Crystal  Symmetry  Method  Volume [Å³/atom]  measured
germanium (Ge)  -  PBE  24.1  volume 22.63 Å³/atom (diffraction)
W3Mo  Cmmm  PBE  16.1  -
Ta4Nb4CP7  Imm2  PBE  15.5  -
ZrTa2C3  I4/mmm, #139  PBEsol  11.5  -
HfSnSe4  P2/m  PBE+D3(BJ)  25.2  -
aluminum nitride (AlN)  -  LDA  10.1  volume 10.43 Å³/atom (diffraction)
BaNi2PAs  I4mm  PET-OMat-S (machine-learned potential)  19.5  -
ordered Na0.5Li0.5Ag3I4  F-43m, #216  GFN1-xTB (tight binding)  35.7  -
RbInBr4  P21/c  PBEsol  34.2  -
Ti4Fe8SnC3  Pm-3m, #221  PET-OMat-S (machine-learned potential)  10.9  -
AlScO3  C2/m, #12  PBE  10.7  AlScO3 (Pnma): volume 9.30 Å³/atom (diffraction)
ordered Hf0.5Zr0.5O2  P21/c, #14  PBEsol  12.6  -